Compound & Symmetry & Case & Functional & Volume per atom [Å³/atom] & measured \\
\hline
MgCdTe2 & R3m & - & r2SCAN+rVV10 & 34.0 & - \\
Mg$_{0.75}$Mn$_{0.25}$V$_2$O$_4$ & I4$_1$/a & chemically disordered alloy & r2SCAN+U & 10.8 & - \\
CuGaTe0.75S1.25 & I-42d & random alloy & r2SCAN+rVV10 & 21.3 & - \\
Ca$_2$Ge$_{0.875}$Si$_{0.125}$O$_4$ & Pnma & chemically disordered alloy & DFT (r2SCAN) & 14.3 & - \\
h-GaTe & - & - & r2SCAN+rVV10 & 30.4 & GaTe (C2/m): volume = 29.94 Å³/atom (diffraction) \\
Cu$_2$Zn$_{0.5}$Fe$_{0.5}$GeSe$_4$ & I-42m & chemically disordered alloy & DFT (r2SCAN) & 21.7 & - \\
Gd$_{0.125}$Ca$_{0.875}$TiO$_3$ & Pnma & chemically disordered alloy & r2SCAN+U & 11.2 & - \\
Ba$_4$Hf$_3$O$_{10}$ & I4/mmm & - & DFT (r2SCAN) & 15.5 & - \\
AgBr$_5$SrTl$_2$ & Cmc2$_1$ & - & r2SCAN+rVV10 & 31.9 & - \\
Sc$_2$Ge$_{1.8}$Si$_{0.2}$O$_7$ & C2/m & chemically disordered alloy & DFT (r2SCAN) & 12.3 & - \\
Ti$_{0.75}$Fe$_{2.25}$AlC & Pm-3m & chemically disordered alloy & DFT (r2SCAN) & 12.0 & - \\
BiInO$_3$ & Pnma & - & DFT (r2SCAN) & 13.7 & volume = 13.99 Å³/atom (diffraction) \\